{"compound": "rhombohedral IrCu6", "space_group": "R-3m, No. 166", "system": "uniaxially strained by -0.5% along [0001]", "method": "DFT-PBEsol", "volume [Å³/atom]": 11.8}
{"compound": "trigonal Sc3As2Te", "space_group": "P-3m1, No. 164", "method": "DFT-PBEsol", "mean density of states in a window of roughly ±0.2 eV centred on E_F [states/eV per atom]": 0.273, "Hill shear modulus [GPa]": 53.86, "aggregate Young's modulus Y (VRH) [GPa]": 133.1, "stiffness matrix element C11 [GPa]": 153.0, "stiffness matrix element C12 [GPa]": 43.70, "stiffness matrix element C13 [GPa]": 56.62}
{"compound": "trigonal SnCd3STe3", "space_group": "P3m1, No. 156", "method": "SevenNet-0 (machine-learned potential)", "volume [Å³/atom]": 35.2}
{"compound": "tetragonal ordered Hf0.5Zr0.5Pt6In", "space_group": "I4/mmm, No. 139", "method": "hybrid DFT (HSE06)", "theoretical E_g [eV]": 0.00}
{"compound": "Ba2HfS4", "space_group": "Pbam", "method": "GLLB-SC", "conduction-band effective mass [m0]": 0.59}
{"compound": "tetragonal UCu2Si2", "space_group": "P4/nmm, No. 129", "system": "+3% (100) biaxial strain", "measured": "unstrained UCu2Si2 (I4/mmm): volume 15.75 Å³/atom (diffraction)", "method": "SevenNet-l3i5 (machine-learned potential)", "volume [Å³/atom]": 15.8}
{"compound": "La2MnAlO6", "space_group": "R-3", "method": "MACE-MPA-0 (machine-learned potential)", "lowest Γ-point phonon frequency excluding acoustic modes (imaginary reported as negative) [1/cm]": -176.4}
{"compound": "orthorhombic NbHfB2", "space_group": "Amm2, No. 38", "method": "SCAN", "mean density of states in a window of roughly ±0.2 eV centred on E_F [states/eV per atom]": 0.327, "⟨v_F⟩ [10⁵ m/s]": 5.472}